Task: estimate the PET-OMAD-S (machine-learned potential) result for K4 S3 Se1 [P3m1, No. 156].
Answer: polycrystalline shear wave velocity 2.050 km/s and θ_D from the mean sound velocity 218.3 K

Q: What does AM05 give for Al4SbP3 [P21]?
A: The calculated E_gap is 0.57 eV.

Q: What does MACE-MPA-0 (machine-learned potential) give for Lu1 O1 P1 Zn1 [R-3m, No. 166]?
A: The V/N is 16.0 Å^3/atom.

Q: What does r²SCAN+D3(BJ) give for ScGeSe3 [R-3]?
A: The ΔH_f is -1.13 eV/atom.

Q: What does HSE06 give for Ca3Al2Te6 [R3] (-3% biaxial strain in the (0001) plane, other dimensions held)?
A: The calculated minimum vertical band gap is 1.875 eV.

Task: estimate the EAM (force field) result for Ti2CoAl8 [P4/mmm].
Answer: compression modulus 67 GPa

When unstrained LiO (P63/mmc) is measured, the volume is 8.47 Å³/atom (diffraction).
Task: estimate the r2SCAN result for dilithium peroxide [P-62m, No. 189] (+2% uniaxial strain parallel to [1-100]).
Answer: V/N 8.1 Å^3/atom

Task: estimate the HSEsol result for Ag1 Al2 Li1 Se4 [I-4, No. 82].
Answer: compression modulus 51 GPa

Q: What does PBEsol+DMFT give for Mo1 N1 W1 [P2/m, No. 10]?
A: The largest paramagnetic-state d-shell local moment at long times is 0.093 μB, the maximum equal-time d-shell moment is 1.725 μB and the mass enhancement m*/m is 1.072.

Q: What does vdW-DF3-opt2 give for MgSn2Sb2 [Cmc21]?
A: The ΔH_f is -0.07 eV/atom.

Task: estimate the r2SCAN result for FrCuS [Cmcm].
Answer: a-axis lattice constant 5.464 angstrom, lattice parameter b 15.09 angstrom, c lattice constant 5.133 angstrom, density ρ 5.001 g/cm3 and avg. NN distance r_NN 2.635 angstrom

Task: estimate the B1WC result for Pb6 S5 Te1 [C2/m, No. 12].
Answer: calculated E_gap 0.86 eV